r2SCAN predicts that CoGa₂ [P4/mmm] ((110) plane strained biaxially by -2%) has a computed band gap of 0.00 eV.

HSE06 gives RhCu₂Al₄ [R3̄m] a formation energy of -0.51 eV per atom.

vdW-DF-cx gives Co2CrS4 [P-42m] (remark: doubtful) an atomic volume of 17.4 Å³ per atom.

HSE06 gives TiCu₂Si [P4/mmm] (remark: doubtful: it relaxed to a cell whose proportions differ from the given one's by over 8%) a softest optical mode frequency at q = 0 (negative if unstable) of 115.5 cm^-1.

r2SCAN gives PdNiAs [P6̄2m] a density of states within about 0.4 eV of the Fermi energy of 0.538 states/eV per atom and a maximum zone-centre phonon frequency ω_max of the modelled cell of 242.2 cm^-1.

PBEsol gives Co₂PtNiAl₂ [P4̄m2] an atomic volume of 13.9 Å³ per atom.

HSE06 gives TiMoN2 [P312] a formation energy of -1.02 eV per atom.

r2SCAN predicts that SrInAlTeSe₃ [Aem2] has a maximum zone-centre phonon frequency ω_max of the modelled cell of 371.2 cm^-1 and a mixing energy relative to SrInAlTe₄ and SrInAlSe₄ in the P4/nbm structure of 14.44 meV atom⁻¹.

PBEsol predicts that ZnTiN₂ [I4̄2d] has a direction-averaged hole mass m_h (harmonic mean) of 0.926 m₀, a modulus of rigidity (Hill average) of 57.93 GPa, a Young's modulus (Voigt–Reuss–Hill average) of 156.2 GPa, a c11 of 218.8 GPa and a c12 of 140.3 GPa.

As measured, Mg2Ge (Fm-3m) has a bulk modulus of 54.6 GPa (single crystal, from measured single-crystal elastic constants). PBEsol gives cubic Mg₂Ge a bulk modulus K of 53 GPa.

r2SCAN predicts that Mg2V2O7 [C2/m] (-1.5% biaxial strain in the (100) plane) has a softest optical mode frequency at q = 0 (negative if unstable) of 57.92 cm^-1, an average high-frequency dielectric constant of 4.021 and an isotropically averaged refractive index n(λ → ∞) of 2.005.

AM05 gives MgZnSi [F4̄3m] (at the lattice parameters of MgZnGa) (remark: without LO-TO splitting) a highest-frequency Γ mode without LO–TO splitting of 227 cm^-1.

PET-OMat-S (machine-learned potential) predicts that Pb3Sn3S4Se2 [P3m1] (-1% uniaxial strain along [0001]) has an atomic volume of 26.9 Å³ per atom.

HSE06 gives Ta₃MoO₆ [R3] (remark: doubtful: it includes the strain energy of another functional's geometry) a formation energy of -2.02 eV per atom.

HSE06+D3 gives BiSeBr [P6₃mc] ((0001) plane strained biaxially by +0.75%) a softest optical mode frequency at q = 0 (negative if unstable) of 14.72 cm^-1.

PBEsol+D3(BJ) predicts that antiperovskite Sr₃PbO [Pm3̄m] ((110) plane strained biaxially by +2%) has an E_strain of 7.316 meV atom⁻¹ and an average in-plane stress (tensile positive) of 2.225 GPa.